{"formula": "ordered Hf0.5Zr0.5O2", "sg": "Cmmm", "xc": "r²SCAN", "calculated Eg (direct) [eV]": 4.182}
{"formula": "bct In", "expt.": "C11 = 45.35 GPa (bct, single crystal, 300 K), C12 = 39.44 GPa (tetragonal), C13 = 40.5 GPa (single crystal, 293 K), C33 = 44.4 GPa (single crystal, 293 K)", "xc": "r²SCAN", "density of states N(E) averaged over approximately EF ± 0.2 eV [states/eV per atom]": 0.431, "⟨vF⟩ [10⁵ m/s]": 15.90, "c11 [GPa]": 44.51, "c12 [GPa]": 40.19, "c13 [GPa]": 39.53, "c33 [GPa]": 49.82}
{"formula": "PbTa2O6", "sg": "Pnma", "case": "[001] axis strained uniaxially by -0.8%", "xc": "GGA-PBEsol", "a [Å]": 11.12, "unit-cell edge length b [Å]": 7.657, "cell parameter along the c axis [Å]": 5.620, "theoretical density [g/cm3]": 9.236, "mean nearest-neighbour (NN) spacing [Å]": 2.010, "minimum first-shell distance around Pb [Å]": 2.532}
{"formula": "Sr2NbSnO6", "sg": "P4/mmm", "xc": "LDA", "density of states N(E) averaged over approximately EF ± 0.2 eV [states/eV per atom]": 0.337}
{"formula": "Sc2GaN3", "sg": "P-3m1", "case": "on the lattice of Sc2AlN3", "xc": "WC", "direction-averaged hole mass mh (harmonic mean) [m₀]": 0.557}
{"formula": "TiMoIr3Co3", "sg": "Pm", "xc": "GGA-PBE", "volume [Å^3/atom]": 13}
{"formula": "KGaSSe", "case": "nanosheet", "xc": "GGA-PBEsol", "remark": "doubtful", "work function φ [eV]": 5.8}
{"formula": "α-NaOH", "sg": "Cmcm", "xc": "WC", "average electron effective mass [m₀]": 0.49}
{"formula": "cubic perovskite TlCaF3", "xc": "GW (G0W0@PBE)", "calculated Eg (direct) [eV]": 6.969}
{"formula": "RuCo2PdSi8", "sg": "P4/mmm", "xc": "GGA-PBEsol", "density of states N(E) averaged over approximately EF ± 0.4 eV [states/eV per atom]": 0.298}
{"formula": "La2GaScO6", "sg": "P4/mmm", "xc": "GGA-PBEsol", "calculated Eg (direct) [eV]": 2.841}
{"formula": "Ti4C3N", "sg": "R-3m", "xc": "SCAN", "remark": "doubtful: it includes the strain energy of another functional's geometry", "formation enthalpy [eV atom⁻¹]": -1.3}
{"formula": "ordered SnS1.25Se0.75", "sg": "Cm", "xc": "LDA", "remark": "doubtful: it includes the strain energy of another functional's geometry", "formation enthalpy [eV atom⁻¹]": -0.4}
{"formula": "L21 Ru2FeSn", "expt.": "a = 6.2 Å (Heusler, 298 K)", "xc": "GGA-PBEsol", "a [Å]": 6.148, "theoretical density [g/cm3]": 10.77, "mean nearest-neighbour (NN) spacing [Å]": 2.662, "minimum first-shell distance around Ru [Å]": 2.662, "longest Ru bond length in the first coordination shell [Å]": 2.662}
{"formula": "Cu2InScO4", "sg": "P2/m", "xc": "LDA", "remark": "without LO-TO splitting", "highest-frequency Γ mode without LO–TO splitting [cm⁻¹]": 698}
{"formula": "olivine LiFePO4", "expt.": "saturation moment per atom = 0.6286 μB (orthorhombic olivine, single crystal, in a saturating field, 5 K, pulsed-field magnetization)", "xc": "r²SCAN", "remark": "not the ground state", "magnetization M [Bohr magnetons per atom]": 0.6}
{"formula": "ScN", "sg": "P63/mmc", "case": "+1.5% biaxial strain parallel to (0001)", "expt.": "unstrained ScN (phase not stated): density = 4.21 g/cm³ (theoretical density, cubic)", "xc": "LDA", "a [Å]": 3.715, "cell parameter along the c axis [Å]": 4.386, "theoretical density [g/cm3]": 3.736, "mean nearest-neighbour (NN) spacing [Å]": 2.145, "minimum first-shell distance around Sc [Å]": 2.145, "longest Sc bond length in the first coordination shell [Å]": 2.193}
{"formula": "SbGaAs2", "sg": "R3m", "xc": "MACE-MPA-0 (machine-learned potential)", "lowest ω_opt(Γ) (< 0 if imaginary) [cm⁻¹]": 15.56}
{"formula": "Ge2Ga2S5", "sg": "P-3m1", "xc": "PET-OMat-S (machine-learned potential)", "remark": "doubtful: it includes the strain energy of another functional's geometry", "formation enthalpy [eV atom⁻¹]": -0.4}
{"formula": "In2Ga4P5As", "sg": "Cm", "case": "[100] axis strained uniaxially by -1.2%", "xc": "HSE06@PBE", "calculated Eg (direct) [eV]": 1.424}
{"formula": "ordered Hg0.5Cd0.5Se0.5Te0.5", "sg": "P2221", "xc": "GGA-PBEsol", "energy relative to the Pmm2 ordering [meV atom⁻¹]": -0.571}
{"formula": "K2PtC2", "sg": "P-3m1", "case": "[11-20] axis strained uniaxially by +1%", "xc": "GGA-PBE", "remark": "doubtful", "average electron effective mass [m₀]": 0.26}
{"formula": "PdNi3GeSi3", "sg": "Pm", "xc": "PET-OMat-S (machine-learned potential)", "volume [Å^3/atom]": 13}
{"formula": "LuGaYN3", "sg": "Imm2", "case": "at 3 gigapascals", "xc": "GGA-PBE", "volume [Å^3/atom]": 13}
{"formula": "InB2PAs2", "sg": "P3m1", "xc": "MACE-MPA-0 (machine-learned potential)", "polycrystalline shear modulus in the Voigt-Reuss-Hill approximation [GPa]": 28.91, "Hill Young's modulus EH [GPa]": 77.52, "c11 [GPa]": 121.1, "c12 [GPa]": 37.20, "c13 [GPa]": 74.10, "c33 [GPa]": 140.4}
{"formula": "PbTi2HfO6", "sg": "R32", "xc": "r²SCAN", "remark": "doubtful: it includes the strain energy of another functional's geometry", "formation enthalpy [eV atom⁻¹]": -2.8}
{"formula": "CuAu-ordered In0.5Ga0.5Sb", "case": "[110] axis strained uniaxially by -2%", "xc": "GGA-PBEsol", "remark": "without LO-TO splitting", "highest-frequency Γ mode without LO–TO splitting [cm⁻¹]": 204}
{"formula": "Ag2FeGeO4", "sg": "Pc", "xc": "PBE+U", "formation enthalpy [eV atom⁻¹]": -1.3}
{"formula": "ZrN", "sg": "P63/mmc", "case": "initialized in the wurtzite phase", "xc": "LAK", "density of states N(E) averaged over approximately EF ± 0.4 eV [states/eV per atom]": 0.403}
{"formula": "Nb2O5", "sg": "P2/m", "xc": "r²SCAN", "remark": "doubtful", "direction-averaged hole mass mh (harmonic mean) [m₀]": 1.933}
{"formula": "Ti3Co3Ge2Si", "sg": "P-6", "case": "under biaxial strain of +2% in the (0001) plane, other dimensions fixed", "xc": "GGA-PBEsol", "remark": "doubtful", "energy relative to the unstrained structure [meV atom⁻¹]": 13.00}
{"formula": "Ta3TiC4", "sg": "Pm-3m", "xc": "GGA-PBEsol", "theoretical density [g/cm3]": 12.39, "mean nearest-neighbour (NN) spacing [Å]": 2.204, "a [Å]": 4.408, "mean bond length between the Ti site and its 6 nearest neighbours [Å]": 2.204}